Task: estimate the HSE06@PBE result for AlB3N4 (No. 38).
Answer: calculated widest band gap in the vicinity of the Fermi level 4.619 eV and calculated gap between the highest occupied and lowest unoccupied levels 4.619 eV

Q: What does LDA give for a Ge substitutional on P in Ga3PAs2 (No. 156) (biaxial ε_∥ = +0.5% in (0001) ({111} in cubic indices), 1/4 substitution)?
A: The calculated widest band gap in the vicinity of the Fermi level is 0.251 eV and the calculated gap between the highest occupied and lowest unoccupied levels is 0.000 eV.

Experiment gives undoped NaRhO2 (R-3m) a band gap of 1.8 eV (298 K, UV-vis diffuse reflectance).
Q: What does PBEsol give for a neutral Na vacancy in O3-NaRhO2 (R-3m) (under -3% of biaxial strain in the (0001) plane, 28-atom cell)?
A: The calculated widest band gap in the vicinity of the Fermi level is 1.278 eV and the calculated gap between the highest occupied and lowest unoccupied levels is 0.000 eV.

Q: What does HSE06 give for Sn2SSe3 (P2/m)?
A: The calculated widest band gap in the vicinity of the Fermi level is 1.331 eV and the calculated gap between the highest occupied and lowest unoccupied levels is 1.331 eV.

Task: estimate the PBE0 result for a neutral vacant Ni site in MgNiO2 (No. 166) (28-site supercell).
Answer: calculated widest band gap in the vicinity of the Fermi level 3.958 eV, M_tot per cell 10 μ_B and largest atomic spin magnetic moment 1.592 μ_B

Q: What does PBE give for a Si substitutional on Ga (site 3 of 3) in ordered Ga0.75Al0.25P0.5As0.5 (No. 6) (+1.6% biaxial strain in the (001) plane (indexed on the ordered cell), 16.7% Si doping)?
A: The calculated widest band gap in the vicinity of the Fermi level is 0.804 eV and the calculated gap between the highest occupied and lowest unoccupied levels is 0.000 eV.

Task: estimate the r2SCANh result for BeCdHgSe3 (No. 156).
Answer: calculated widest band gap in the vicinity of the Fermi level 1.199 eV and calculated gap between the highest occupied and lowest unoccupied levels 1.199 eV

Task: estimate the PBE result for a neutral vacant Te site (site 3 of 4) in BiSbSeTe2 (No. 1) (30-site supercell).
Answer: calculated widest band gap in the vicinity of the Fermi level 0.248 eV and calculated gap between the highest occupied and lowest unoccupied levels 0.248 eV

Task: estimate the HSEsol result for a Ti substitutional on Sb (site 2 of 3) in a sheet of BiSb3Se2Te4 (1 of 6 replaced) (remark: doubtful: the step to a band edge, which was taken from another method's bands, may not hold here).
Answer: calculated widest band gap in the vicinity of the Fermi level 0.409 eV and calculated gap between the highest occupied and lowest unoccupied levels 0.409 eV

When Si0.5Ge0.5 (alloy, amorphous) is measured, the optical gap is 1.45 eV (film, hydrogenated a-Si,Ge:H, about 50 at.% Ge, glow discharge, Tauc plot).
Task: estimate the PBE0@PBE result for ordered Si0.5Ge0.5 (No. 164).
Answer: calculated widest band gap in the vicinity of the Fermi level 1.754 eV and calculated gap between the highest occupied and lowest unoccupied levels 1.754 eV

Experimentally, undoped Li3Sb (β, Fm-3m) has a band gap of 1.25 eV.
Task: estimate the LDA result for a neutral vacant Li site (next to 8 Li) in Li3Sb (No. 225) (32-site supercell).
Answer: calculated widest band gap in the vicinity of the Fermi level 0.799 eV and calculated gap between the highest occupied and lowest unoccupied levels 0.000 eV

Q: What does HSE06@PBE give for a neutral Si antisite on the Ge site (site 2 of 2) in GeSi2N4 (No. 6) (28-site supercell)?
A: The calculated widest band gap in the vicinity of the Fermi level is 5.313 eV and the calculated gap between the highest occupied and lowest unoccupied levels is 5.313 eV.

Task: estimate the B3LYP result for a neutral vacant Si site in ZrPtSi (No. 62) (24-site supercell).
Answer: calculated widest band gap in the vicinity of the Fermi level 0.581 eV and calculated gap between the highest occupied and lowest unoccupied levels 0.581 eV

Q: What does PBE give for a Ga substitutional on Zn in Zn3Al2S6 (No. 146) (1 of 9 replaced) (remark: doubtful: the moment doesn't fit the electron count, so bands are partly filled on this k-mesh)?
A: The calculated widest band gap in the vicinity of the Fermi level is 2.087 eV and the calculated gap between the highest occupied and lowest unoccupied levels is 0.000 eV.

Q: What does HSEsol give for a Ba substitutional on Ca in CaMnF4 (No. 140) (1 of 4 replaced)?
A: The calculated widest band gap in the vicinity of the Fermi level is 4.845 eV, the calculated gap between the highest occupied and lowest unoccupied levels is 4.845 eV, the M_tot per cell is 20 μ_B and the largest atomic spin magnetic moment is 4.204 μ_B.

Q: What does HSE06 give for a 2D sheet of ordered Hf0.5Zr0.5Se2?
A: The calculated widest band gap in the vicinity of the Fermi level is 1.054 eV and the calculated gap between the highest occupied and lowest unoccupied levels is 1.054 eV.

Q: What does PW91 give for ordered Si2.25Ge0.75N4 (No. 1)?
A: The calculated widest band gap in the vicinity of the Fermi level is 3.791 eV and the calculated gap between the highest occupied and lowest unoccupied levels is 3.791 eV.

Task: estimate the r2SCAN result for a neutral vacant Al site in ordered MgGa0.5Al1.5O4 (No. 166) (28-site supercell).
Answer: calculated widest band gap in the vicinity of the Fermi level 4.047 eV and calculated gap between the highest occupied and lowest unoccupied levels 0.000 eV

In the lab, undoped WMoS4 (alloy, P63/mmc) shows a band gap of 1.4 eV (photoluminescence at ambient conditions).
Task: estimate the HSE06 result for a neutral Mo interstitial in WMoS4 (P-3m1) (48-atom cell).
Answer: calculated widest band gap in the vicinity of the Fermi level 0.519 eV and calculated gap between the highest occupied and lowest unoccupied levels 0.000 eV

Q: What does HSE06 give for a N substitutional on O (site 1 of 4) in ordered Hf0.5Zr0.5SiO4 (No. 115) (dopant: N, 12.5%)?
A: The calculated widest band gap in the vicinity of the Fermi level is 2.152 eV, the calculated gap between the highest occupied and lowest unoccupied levels is 2.152 eV, the M_tot per cell is 1 μ_B and the largest atomic spin magnetic moment is 0.578 μ_B.

Measurements on CoAl2O4 (Fd-3m) find a band gap of 3.9 eV (powder, nanostructure, diffuse reflectance).
Q: What does HSE06 give for a neutral Al vacancy in CoAl2O4 (Fd-3m) (28-atom cell) (remark: doubtful)?
A: The calculated widest band gap in the vicinity of the Fermi level is 1.109 eV, the M_tot per cell is 0.001 μ_B and the largest atomic spin magnetic moment is 3.067 μ_B.

Task: estimate the BLYP result for a La substitutional on Mg (site 1 of 2) in MgCdZnO3 (No. 8) (dopant: La, 16.7%).
Answer: calculated widest band gap in the vicinity of the Fermi level 1.044 eV and calculated gap between the highest occupied and lowest unoccupied levels 0.000 eV

Task: estimate the PBEsol result for GaAl5P3As3 (No. 156).
Answer: calculated widest band gap in the vicinity of the Fermi level 1.221 eV and calculated gap between the highest occupied and lowest unoccupied levels 1.221 eV

Q: What does HSE06@PBE give for a neutral vacant S site in ordered PbS0.4Se0.6 (No. 12) (30-site supercell)?
A: The calculated widest band gap in the vicinity of the Fermi level is 0.597 eV and the calculated gap between the highest occupied and lowest unoccupied levels is 0.597 eV.